Calculated properties

hybrid DFT (HSE06) predicts that MnZr7Mo8O32 (P1) has a volume of 10.7 Å³/atom.
r2SCAN+rVV10 gives diamond-cubic Ge (Fd-3m) a volume of 22.6 Å³/atom. In experiments on it, the volume is 22.64 Å³/atom (298 K, diffraction).
r2SCAN+rVV10 predicts that Bi32Ca15O64Sr (C2/m, #12) has a volume of 17.0 Å³/atom.
r2SCAN+rVV10 gives CaPd2Y2 (R-3, #148) (without spin polarization) a volume of 24.3 Å³/atom.
r2SCANh gives GeMg7S24Zn16 (Pm, #6) a volume of 20.8 Å³/atom.
r2SCAN+rVV10 gives Bi4S5Te (C2/m, #12) a volume of 29.6 Å³/atom.
DFT (r2SCAN) predicts that Mg2Zn (Cmcm) has a volume of 19.1 Å³/atom.
r2SCAN+rVV10 gives Ga11MnSe30 (P1, #1) a volume of 25.1 Å³/atom.
DFT (r2SCAN) gives Rh7Ti (Fm-3m, #225) a volume of 13.8 Å³/atom.
DFT (r2SCAN) predicts that AgGa2Hf (P4/mmm, #123) has a volume of 17.2 Å³/atom.
DFT (r2SCAN) gives Ba24Hf5O36Ru (P-3, #147) a volume of 18.1 Å³/atom.
hybrid DFT (HSE06) gives SrZn2O3 (Immm) a volume of 12.4 Å³/atom.